Calculated properties

GaAl2P3 (I-4m2), +1.2% uniaxial strain along [001] by HSE06 => calculated VBM–CBM gap 2.25 eV
SrAl2C2 (P-3m1, no. 164), (0001) biaxial strain, ε∥ = +1%, ε⊥ = 0 by M06 => calculated VBM–CBM gap 1.94 eV
HfZrAg (P4/nmm, no. 129) by mBEEF => calculated VBM–CBM gap 0.00 eV
Ga2SeTe2 (Cc, no. 9) by HSE06 => calculated VBM–CBM gap 2.02 eV; vs expt.: Ga2SeTe2 (defect zincblende, vacancies without long-range order, F-43m): band gap = 1.27 eV (optical transmission and reflectance)